According to r2SCAN, tetragonal ordered Hf0.75Zr0.25O2 [I-42m] has an average volume per atom of 11.2 Å3/atom.

At the r2SCAN level, monoclinic ZnMoO4 shows an average volume per atom of 10.9 Å3/atom. In the lab, ZnMoO4 (P-1) shows a volume of 14.27 Å³/atom (diffraction).

According to r2SCAN+rVV10, trigonal ZnIn2S4 [P3m1] has an average volume per atom of 22.7 Å3/atom. Measurements on ZnIn2S4 (R3m) find a volume of 22.65 Å³/atom (diffraction).

At the r2SCANh level, Ca2YNbO6 [P21/c] shows an average volume per atom of 13.0 Å3/atom.

At the r2SCAN+rVV10 level, hexagonal TaRhGa [P6_3/mmc] shows an average volume per atom of 14.9 Å3/atom.

At the r2SCAN+rVV10 level, monoclinic CuSn2Sb3 [Cc] shows an average volume per atom of 31.2 Å3/atom.

According to r2SCAN+rVV10, monoclinic Cu2GeTe2S [Cc] has an average volume per atom of 23.4 Å3/atom.

At the r2SCAN+U level, cubic Li4CrCl6F [F-43m] shows an average volume per atom of 21.2 Å3/atom.

At the r2SCAN level, Y3ThAs4 [Cmmm] shows an average volume per atom of 25.3 Å3/atom.

At the r2SCAN+U level, monoclinic RaCaCrF7 [P2_1/c] shows an average volume per atom of 14.7 Å3/atom.

According to r2SCAN+rVV10, MnPd7 [Fm-3m] has an average volume per atom of 14.7 Å3/atom.

At the r2SCAN level, tetragonal Al2SiTe [I-42d] shows an average volume per atom of 26.4 Å3/atom.

At the r2SCAN level, tetragonal MnPt12In3 [P4/mmm] shows an average volume per atom of 15.9 Å3/atom.

According to r2SCAN, cubic ordered Hf0.125Ti0.875N [Fm-3m] has an average volume per atom of 9.8 Å3/atom.

At the r2SCAN level, cubic Ni20Zn3B6 [Fm-3m] shows an average volume per atom of 9.7 Å3/atom. Experiment gives Ni20Zn3B6 (Fm-3m) a volume of 10.14 Å³/atom (diffraction).

At the HSE06+D3 level, rhombohedral Sb8Te9 [R-3m] shows an average volume per atom of 30.2 Å3/atom. Measurements on it find a volume of 31.85 Å³/atom (293 K, diffraction).

According to r2SCAN, perovskite LaErO3 has an average volume per atom of 14.9 Å3/atom. When it is measured, the volume is 15.00 Å³/atom (diffraction).

At the r2SCAN+U level, orthorhombic Cu3VO6 [Cmc2_1] shows an average volume per atom of 12.5 Å3/atom.

At the r2SCAN level, Zr3Ru [P4/mmm] shows an average volume per atom of 20.1 Å3/atom.

According to HSE06, monoclinic Nd2MgSnO6 [P2_1/c] has an average volume per atom of 12.6 Å3/atom.

According to r2SCAN+rVV10, monoclinic BiIn3S6 [P2_1/m] has an average volume per atom of 23.1 Å3/atom.

According to r2SCAN, Ni6ZnSn [P-6m2] has an average volume per atom of 11.9 Å3/atom.

According to r2SCAN, FeTaO4 [P2/c] has an average volume per atom of 10.9 Å3/atom.

At the r2SCAN level, Mg2NCl [R-3m] shows an average volume per atom of 13.9 Å3/atom.